When a neutral gallium vacancy (V_Ga) (site 3 of 5) in Al₃Ga₅P₅As₃ (P1) (32-atom supercell, referenced to the pure elements) is calculated with PBEsol+D3(BJ) (remark: doubtful: it includes the strain energy of another functional's geometry), the formation energy is 2.65 eV.
When TaCl₄ (C2/m) is calculated with r2SCAN+D3(BJ), the lattice constant a is 11.83 Å, the lattice constant b is 6.760 Å and the lattice constant c is 8.188 Å. Experimentally, it has a = 11.898, b = 6.775, c = 8.145 Å (diffraction cell quoted from ICSD 402406, on the paper's own axes).
When AlZnCuY₃Mg₃ (P6̄) is calculated with vdW-DF3-opt2, the density of states within about 0.4 eV of the Fermi level is 0.791 states/eV per atom.
We ran DFT-HSE06 on GeSiCSn (Pm) and found that its density of states within about 0.4 eV of the Fermi level is 0.106 states/eV per atom.
When an AlB2-type Ga₂Ba(112̄0) slab (8.7-Å-thick slab) is calculated with DFT-PBEsol, the work function is 3.07 eV.
When B substituting for S in Ti2InS (R3m) (1 in 7) is calculated with HSEsol, the density of states within about 0.4 eV of the Fermi level is 0.474 states/eV per atom.
When a (110)-oriented film of V₂Sr₂O₇ (thickness: approx. 12 Å, indexing: ordered cell, substitution: Se for outermost O) is calculated with HISS, the electron affinity is 3.73 eV.
When a sheet of HfTiS4 (C2/m) (1 layer) is calculated with r2SCAN+rVV10, the ionization energy is 6.41 eV.
When a neutral Se vacancy (site 4 of 5) in Zr2TaSe5Te (P1) (36-atom cell) is calculated with HSE06+D3(BJ), the density of states within about 0.4 eV of the Fermi level is 0.286 states/eV per atom.
When a neutral zinc-on-cadmium antisite defect (Zn_Cd) (site 1 of 3) in ZnCd₃MgTe₅ (Cm) (simulation box of 30 atoms) is calculated with DFT-r2SCAN, the theoretical widest gap near the Fermi level is 1.376 eV and the theoretical gap between filled and empty levels is 1.376 eV.
When a sheet of HfZrNbS6 (P312) (4 layers) is calculated with rVV10, the work function is 5.56 eV.
We ran DFT-HSE06 on Al₃B₂P₄As (Cm) and found that its theoretical widest gap near the Fermi level is 1.224 eV and its theoretical gap between filled and empty levels is 1.224 eV.
When a Cu₂GeS₂Te(100) slab (Imm2) (3.9-Å-thick slab) is calculated with DFT-HSE06, the ionization energy is 5.44 eV.
We ran DFT-r2SCAN on Mg6S5Se (R3) and found that its electron effective mass is 0.27 electron masses.
We ran DFT-r2SCAN on a Cu₂GeS₂Se(010) slab (Imm2) (22.4-Å-thick slab) and found that its mean distance to the nearest neighbour is 2.260 Å, its distance between the film's outermost nuclei is 20.78 Å and its shortest distance between two atoms is 2.199 Å.
When Ga₂Mo₃TiC₂ (P3m1) is calculated with PET-MAD-S 1.6 (machine-learned potential), the volume is 13.3 Å³ per atom.